First-principles data

As measured, Na3SbS4 (P-421c) has a volume of 23.39 Å³/atom (diffraction). At the r2SCAN+rVV10 level, Na3SbS4 [I-42m] shows a cell volume per atom of 28.1 Å^3/atom. When RbSb(BO3)2 (Cc) is measured, the volume is 12.67 Å³/atom (293 K, diffraction). At the r²SCAN level, RbSb(BO$_{3}$)$_{2}$ [R$\bar{3}$m, rhombohedral] shows a cell volume per atom of 13.2 Å^3/atom. Measurements on BaCO3 (Pnma) find a volume of 15.23 Å³/atom (diffraction). At the HSE level, BaCO3 [P-421m] shows a cell volume per atom of 13.8 Å^3/atom. At the r²SCAN level, NbBi [P4/nmm, tetragonal] shows a cell volume per atom of 25.1 Å^3/atom. At the r2SCAN+rVV10 level, CoRh$_{2}$Se$_{4}$ [C2/m, monoclinic] shows a cell volume per atom of 18.3 Å^3/atom. At the r2SCAN+rVV10 level, K$_{2}$NbCl$_{4}$F$_{2}$ [C2/m, monoclinic] shows a cell volume per atom of 23.3 Å^3/atom. When Al(OH)3 (P21/c) is measured, the volume is 7.64 Å³/atom (diffraction). At the r2SCAN+U+rVV10 level, aluminium hydroxide [R3c, rhombohedral] shows a cell volume per atom of 6.8 Å^3/atom. At the GGA-PBE level, Sc$_{2}$W$_{7}$In [P4/nmm, tetragonal] shows a cell volume per atom of 18.0 Å^3/atom. At the GGA-PBE level, lithium indium oxide [I$\bar{4}$2d, tetragonal] shows a cell volume per atom of 13.4 Å^3/atom. According to r²SCAN, Fe$_{5}$NiPt$_{2}$ [P$\bar{4}$m2, tetragonal] has a cell volume per atom of 13.1 Å^3/atom. Experiment gives ZrI2 (Pmn21) a volume of 31.73 Å³/atom (diffraction). At the r2SCAN+D3 level, zirconium diiodide [Pmn2$_{1}$, orthorhombic] shows a cell volume per atom of 32.2 Å^3/atom. According to r²SCAN, LaAc2Al3 [P63/mmc] has a cell volume per atom of 29.9 Å^3/atom. As measured, Sr2CaWO6 (P21/c) has a volume of 13.84 Å³/atom (293 K, diffraction). At the r2SCANh level, cubic Sr$_{2}$CaWO$_{6}$ shows a cell volume per atom of 14.0 Å^3/atom. At the r²SCAN level, KAl(CO$_{3}$)$_{2}$ [R$\bar{3}$c, rhombohedral] shows a cell volume per atom of 11.4 Å^3/atom. According to GGA-PBE, perovskite barium zirconium sulfide [Pnma, orthorhombic] has a cell volume per atom of 25.2 Å^3/atom. At the r2SCAN+rVV10 level, LiBaBi [P-62m] shows a cell volume per atom of 33.4 Å^3/atom. At the r²SCAN level, CsFeF$_{4}$ [P$\bar{6}$2m, hexagonal] shows a cell volume per atom of 17.5 Å^3/atom. At the r2SCAN+D4 level, POCl$_{3}$ [Pnma, orthorhombic] shows a cell volume per atom of 24.2 Å^3/atom. According to r²SCAN, CeTh [P4/nmm] (no spin) has a cell volume per atom of 29.2 Å^3/atom. According to GGA-PBE, Rb$_{3}$NbSe$_{4}$ [I$\bar{4}$3m, cubic] has a cell volume per atom of 37.8 Å^3/atom. At the r2SCAN+rVV10 level, Tl3PS3 [R3m] shows a cell volume per atom of 25.6 Å^3/atom. At the r2SCAN+rVV10 level, NaNi$_{2}$AlO$_{6}$ [P2/m, monoclinic] shows a cell volume per atom of 10.7 Å^3/atom. According to r2SCAN+rVV10, rubidium tetrachloropalladate [I4/mmm, tetragonal] has a cell volume per atom of 27.8 Å^3/atom. Experimentally, LiTl (Pm-3m) has a volume of 20.32 Å³/atom (diffraction). According to r²SCAN, LiTl [Pm$\bar{3}$m, cubic] has a cell volume per atom of 20.5 Å^3/atom.